Calculated properties

Task: estimate the Stillinger-Weber (force field) result for Cd3Zn3STe5 (Cm) (-1.5% biaxial strain in the (001) plane, other dimensions held).
Answer: energy relative to the unstrained structure 5.028 meV per atom and average in-plane normal stress (+ tensile, − compressive) -1.873 GPa

Task: estimate the PBE+D3+SOC result for Ga₄As₃P (Cm, monoclinic) ((001) in-plane biaxial strain of -1%).
Answer: directionally averaged hole effective mass (harmonic mean) 0.138 m0

Task: estimate the r2SCAN result for Ag (silver).
Answer: average volume per atom 17 Å^3/atom
Experiment gives it a volume of 17.05 Å³/atom (293 K, diffraction).

Q: What does r2SCAN give for Co₂PtNiSi₄ (Pm, monoclinic) ([010] axis strained uniaxially by -2.4%)?
A: The calculated energy gap is 0.0 eV.

Q: What does PBEsol give for IrCo₃ (P6̄m2, hexagonal)?
A: The unit cell dimension a is 2.581 angstrom, the c-axis length is 8.043 angstrom, the calculated density is 13.20 g/cc, the mean nearest-neighbour distance is 2.465 angstrom, the minimum first-shell coordination distance d_min of Co is 2.427 angstrom and the maximum first-shell bond length around cobalt is 2.581 angstrom.

Q: What does HSE06@PBE give for In4TeSeS2 (P3m1)?
A: The calculated direct gap Eg,dir is 0.691 eV.

Q: What does PBEsol give for B1 lithium chloride (+4.5% biaxial strain in (110), no Poisson relaxation)?
A: The low-frequency dielectric constant is 20.
Measurements on unstrained LiCl (Fm-3m) find a static permittivity of 11.86 (290 K).

Task: estimate the r2SCAN result for InBC (P6̄m2, hexagonal) (remark: doubtful).
Answer: near-Fermi-level density of states (DOS, window half-width ≈ 0.2 eV) 0.241 states/eV per atom

Q: What does PBEsol give for CoPt₂NiAl₄ (I4mm, tetragonal) ((001) in-plane biaxial strain of +2%)?
A: The average volume per atom is 13 Å^3/atom.

Q: What does PBEsol give for Mn₇Co (Cmmm, orthorhombic)?
A: The average volume per atom is 11 Å^3/atom.

Task: estimate the PBE result for CdSnAs₂ (cadmium tin arsenide) (R3̄m, rhombohedral).
Answer: near-Fermi-level density of states (DOS, window half-width ≈ 0.2 eV) 0.548 states/eV per atom and average vF 7.751 10⁵ m/s

Q: What does PBEsol give for TiIr3O8 (Cmmm) (-1% uniaxial strain along [001])?
A: The calculated energy gap is 0.0 eV.

Task: estimate the LDA result for Na₂TiMoO₆ (R3, rhombohedral) (+3% biaxial strain in (0001), no Poisson relaxation) (remark: doubtful).
Answer: directionally averaged hole effective mass (harmonic mean) 2.132 m0

Q: What does PET-OMAD-S (machine-learned potential) give for SnSi₅ (P3̄m1, trigonal)?
A: The lowest optical phonon frequency at Γ (imaginary shown as negative) is 38.26 cm-1.

Task: estimate the PBEsol result for L10 NiFe (P4/mmm, tetragonal) (external pressure of 3 GPa).
Answer: calculated energy gap 0.0 eV

Q: What does MACE-MPA-0 (machine-learned potential) give for Mo₉PtTiCu (P4mm, tetragonal)?
A: The average volume per atom is 16 Å^3/atom.